Simulation summary

PET-OMAD-S (machine-learned potential) predicts that MgNa<sub>2</sub>GeO<sub>4</sub> (space group C2/m) (+3% (001) biaxial strain, out-of-plane dimension fixed) has an energy relative to the unstrained cell of 14.21 meV/atom and a mean in-plane stress, positive in tension of 6.783 GPa.
PBE gives a freestanding sheet of SnGeSe<sub>2</sub> a theoretical band gap of 1.02 eV.
rigid-ion Morse (force field) gives MgZnO2 (space group Imma) a volume of 9.3 Å³ per atom.
PBE+D3(BJ) predicts that indium monotelluride (space group C2/m) (-4.5% (001) biaxial strain, out-of-plane dimension fixed) (remark: without LO-TO splitting) has a top optical phonon of 208 cm⁻¹.
PET-OMat-S (machine-learned potential) predicts that Mg3Sn (space group P63/mmc) (remark: without LO-TO splitting) has a top optical phonon of 240 cm⁻¹.
LDA predicts that arsenic monoselenide (space group P-3m1) has a volume of 21.4 Å³ per atom. In experiments on AsSe (P21/c), the volume is 26.61 Å³/atom (diffraction).
MACE-MPA-0 (machine-learned potential) predicts that α-bismuth ferrite has a volume of 13.1 Å³ per atom. Experimentally, BiFeO3 (R3c) has a volume of 12.40 Å³/atom (10 K, diffraction).
PBE predicts that SnGeO<sub>4</sub> (space group Pnc2) (remark: doubtful) has a static permittivity of 17.0.
r2SCAN predicts that β-HGaO2 (space group Pmn21) (+2% biaxial strain in the (001) plane) has a volume of 8.1 Å³ per atom. Measurements on unstrained HGaO2 (Pnma) find a volume of 8.21 Å³/atom (303 K, diffraction).
PET-MAD-S 1.6 (machine-learned potential) gives Cd<sub>5</sub>MgSe<sub>6</sub> (space group P3m1) a volume of 28.4 Å³ per atom.
PBE predicts that Al<sub>3</sub>Cu<sub>3</sub>MoW (space group Pmm2) (uniaxially strained by -0.8% along [100]) has a longest distance from Al to its first shell of neighbours of 2.846 Å and a mean transverse strain of 0.339 %.
SCAN gives SrAl2ZrO6 (space group R32) a theoretical smallest direct gap of 3.966 eV.
PBE gives CdYRbN<sub>2</sub> (space group Ima2) a hole mass (harmonic mean over directions) of 1.752 m_e.
PBE gives Cs2Ge2Cl3Br3 (space group P-4m2) a mean electron mass of 0.17 electron masses.
GFN1-xTB (tight binding) gives 8H-silicon carbide (space group P6<sub>3</sub>mc) (+2% (0001) biaxial strain, out-of-plane dimension fixed) an energy relative to the unstrained cell of 14.13 meV/atom and a mean in-plane stress, positive in tension of 9.618 GPa.
revPBE+U predicts that CrAgTe<sub>2</sub> (space group R3m) has a net moment of 0.76 μB per atom.
GFN1-xTB (tight binding) predicts that white tin (tin) has a volume of 22.2 Å³ per atom. In experiments on Sn (I41/amd), the volume is 27.06 Å³/atom (298 K, diffraction).
MACE-MPA-0 (machine-learned potential) predicts that CuPt-ordered In<sub>2</sub>PAs (space group R3m) has a volume of 28.1 Å³ per atom.
LDA predicts that Sn2Cd2Se3Te (space group Pmmm) (+0.75% biaxial strain in the (001) plane) has a density of states within about 0.2 eV of the Fermi level of 0.193 states/eV per atom.
PET-OMAD-S (machine-learned potential) predicts that HfZrN2 (space group P4/mmm) has a shear modulus (Hill average) of 146.4 GPa, a Young's modulus (Hill average) of 368.7 GPa, an elastic constant C11 of 438.8 GPa, an elastic constant C12 of 224.6 GPa, an elastic constant C13 of 101.2 GPa and an elastic constant C33 of 564.9 GPa.
LDA gives Hf3SnO8 (space group Amm2) a lattice constant a of 3.516 Å, a lattice constant b of 7.103 Å, a lattice constant c of 10.30 Å, a density of 10.10 g/cm³, a mean distance to the nearest neighbour of 2.032 Å and a shortest distance from Sn to its first shell of neighbours of 2.030 Å.
vdW-DF-cx gives CuAsBr<sub>4</sub> (space group C2/m) a volume of 26.0 Å³ per atom.
PBE predicts that Cd<sub>2</sub>SeTe (space group R3m) (at the lattice parameters of Hg<sub>2</sub>SeTe) has a lowest optical phonon at the zone centre (negative if imaginary) of 33.80 cm⁻¹.
MACE-MPA-0 (machine-learned potential) gives Co<sub>3</sub>Ag<sub>2</sub>Ru (space group P3m1) a volume of 13.8 Å³ per atom.
HSE06@PBE predicts that Si2GeO6 (space group C222) has a theoretical band gap of 6.40 eV.
r2SCAN predicts that CuPt-ordered AlGaAs<sub>2</sub> (uniaxially strained by -1.5% along [0001]) has a lowest optical phonon at the zone centre (negative if imaginary) of 64.74 cm⁻¹.
PET-OMat-S (machine-learned potential) predicts that TaGaC<sub>2</sub> (space group P6<sub>3</sub>mc) has a volume of 13.8 Å³ per atom.
PBE0 gives Zr<sub>2</sub>LaNaO<sub>6</sub> (space group P4/mmm) (at 12 GPa) a theoretical band gap of 5.54 eV.
PBEsol predicts that TaZrSi<sub>4</sub> (space group F222) (at the lattice parameters of TiTaSi<sub>4</sub>) has a mean distance to the nearest neighbour of 2.529 Å and a mean distance from the Zr site to its 14 nearest neighbours of 2.829 Å.
PET-OMAD-S (machine-learned potential) gives L12 Pd3Au (space group Pm-3m) (+2% biaxial strain in the (110) plane) (remark: without LO-TO splitting) a top optical phonon of 207 cm⁻¹.
rev-vdW-DF2 predicts that a freestanding sheet of MoWS<sub>4</sub> has an electron affinity of 4.23 eV.
PBEsol gives AlO6Sb2Ti (space group Pmm2) (at 7.5 GPa) a density of states within about 0.2 eV of the Fermi level of 0.229 states/eV per atom, a spin polarisation near the Fermi level of 40.58 % and a largest spin moment on one atom of 0.431 μB.